lanthanum monoantimonide in Fm3̄m, in the ErSb lattice
functional: PET-OMat-S (machine-learned potential)
remark: without LO-TO splitting
highest-frequency Γ mode without LO–TO splitting: 162 cm⁻¹

nickel disilicide in Fm3̄m
functional: r2SCAN
remark: without LO-TO splitting
highest-frequency Γ mode without LO–TO splitting: 334 cm⁻¹

MgZnO2 in Pmc21, +1.6% uniaxial strain along [100], other dimensions held
functional: rigid-ion Morse (force field)
remark: without LO-TO splitting
highest-frequency Γ mode without LO–TO splitting: 626 cm⁻¹

HfSSe in C2/m, at 3 GPa
functional: r²SCAN+rVV10
remark: without LO-TO splitting
highest-frequency Γ mode without LO–TO splitting: 324 cm⁻¹

Sr₂HfPbO₆ in P4/mmm
functional: PBE
remark: without LO-TO splitting
highest-frequency Γ mode without LO–TO splitting: 726 cm⁻¹

ordered W₀.₂₅Mo₀.₇₅S₂ in Pmm2
functional: PBE+D3(BJ)
remark: without LO-TO splitting
highest-frequency Γ mode without LO–TO splitting: 467 cm⁻¹

ordered W₀.₅Mo₀.₅Se₂ in P6̄m2, +3.6% (0001) biaxial strain
functional: GFN1-xTB (tight binding)
remark: without LO-TO splitting
highest-frequency Γ mode without LO–TO splitting: 289 cm⁻¹

AlGa₇PAs₇ in Cm
functional: MACE-MPA-0 (machine-learned potential)
remark: without LO-TO splitting
highest-frequency Γ mode without LO–TO splitting: 335 cm⁻¹

LuScTa₂O₈ in P2
functional: SevenNet-0 (machine-learned potential)
remark: without LO-TO splitting
highest-frequency Γ mode without LO–TO splitting: 785 cm⁻¹

zirconium mononitride in Fm3̄m, in the TiN lattice
functional: PBE
remark: without LO-TO splitting
highest-frequency Γ mode without LO–TO splitting: 710 cm⁻¹

RuCoTiSi₆ in I4mm
functional: PET-OMat-S (machine-learned potential)
remark: without LO-TO splitting
highest-frequency Γ mode without LO–TO splitting: 404 cm⁻¹

hafnium(IV) telluride in P3̄m1
functional: rev-vdW-DF2
remark: without LO-TO splitting
highest-frequency Γ mode without LO–TO splitting: 170 cm⁻¹

PdNi₂ in P3̄m1
functional: PBEsol
remark: without LO-TO splitting
highest-frequency Γ mode without LO–TO splitting: 273 cm⁻¹

PbGeHf2O6 in P4/mmm
functional: SevenNet-l3i5 (machine-learned potential)
remark: without LO-TO splitting
highest-frequency Γ mode without LO–TO splitting: 811 cm⁻¹

Mg2CdZnS4 in P4mm
functional: PBE
remark: without LO-TO splitting
highest-frequency Γ mode without LO–TO splitting: 301 cm⁻¹

caesium hexafluorotitanate in P3̄m1, +1.5% biaxial (0001) strain at constant perpendicular cell length
functional: PBEsol
remark: without LO-TO splitting
highest-frequency Γ mode without LO–TO splitting: 573 cm⁻¹

Pd₃Ni₃Si₂ in Pmmm
functional: SevenNet-l3i5 (machine-learned potential)
remark: without LO-TO splitting
highest-frequency Γ mode without LO–TO splitting: 272 cm⁻¹

Si₃Sb₄ in P6₃/m
functional: PET-OMat-S (machine-learned potential)
remark: without LO-TO splitting
highest-frequency Γ mode without LO–TO splitting: 320 cm⁻¹

Al2BN3 in P3m1
functional: r2SCAN
remark: without LO-TO splitting
highest-frequency Γ mode without LO–TO splitting: 1182 cm⁻¹

ordered HgS₀.₅Se₀.₅ in P3m1
functional: r2SCAN
remark: without LO-TO splitting
highest-frequency Γ mode without LO–TO splitting: 240 cm⁻¹

AgCu₂In in Pm
functional: SevenNet-l3i5 (machine-learned potential)
remark: without LO-TO splitting
highest-frequency Γ mode without LO–TO splitting: 186 cm⁻¹

La2CdS4 in Fd-3m
functional: PBE
remark: without LO-TO splitting
highest-frequency Γ mode without LO–TO splitting: 288 cm⁻¹

TiSi in Cmmm, at 2.5 GPa
functional: PBEsol
remark: without LO-TO splitting
highest-frequency Γ mode without LO–TO splitting: 375 cm⁻¹

PbGeZrTiO₆ in Pmm2
functional: PBEsol
remark: without LO-TO splitting
highest-frequency Γ mode without LO–TO splitting: 782 cm⁻¹

orthorhombic silicon(IV) selenide
functional: LDA
remark: doubtful: it relaxed to a cell whose proportions differ from the given one's by over 8%; without LO-TO splitting
highest-frequency Γ mode without LO–TO splitting: 497 cm⁻¹
measured: highest zone-centre phonon 515 cm⁻¹ (bulk chain structure of edge-sharing tetrahedra, Raman)

ZnLiAl in P4mm, in the ZnGaAl lattice
functional: PET-MAD-S 1.6 (machine-learned potential)
remark: doubtful: it relaxed to a cell whose proportions differ from the given one's by over 8%; without LO-TO splitting
highest-frequency Γ mode without LO–TO splitting: 380 cm⁻¹

1T-palladium ditelluride, external pressure of 6 GPa
functional: PBEsol
remark: without LO-TO splitting
highest-frequency Γ mode without LO–TO splitting: 200 cm⁻¹

B2 MnNi in Pm3̄m
functional: PBEsol
remark: without LO-TO splitting
highest-frequency Γ mode without LO–TO splitting: 258 cm⁻¹

potassium tetrabromoplatinate in P4/mmm, +2.4% (001) biaxial strain
functional: r2SCAN
remark: without LO-TO splitting
highest-frequency Γ mode without LO–TO splitting: 223 cm⁻¹
measured: unstrained K2PtBr4 (P4/mmm): highest zone-centre phonon 232 cm⁻¹ (powder, far-infrared transmission)

Al₂Cu in P3̄m1, +1% [11̄00] uniaxial strain
functional: PBEsol
remark: without LO-TO splitting
highest-frequency Γ mode without LO–TO splitting: 347 cm⁻¹

MnNiC2O6 in R-3
functional: PET-OMat-S (machine-learned potential)
remark: without LO-TO splitting
highest-frequency Γ mode without LO–TO splitting: 1391 cm⁻¹

rock-salt niobium(IV) carbide in Fm3̄m, +1.5% (001) biaxial strain
functional: PET-OMat-S (machine-learned potential)
remark: without LO-TO splitting
highest-frequency Γ mode without LO–TO splitting: 497 cm⁻¹
measured: unstrained NbC (Fm-3m): zone-centre TO phonon 17 THz (zone-centre optical mode, TO and LO not distinguished)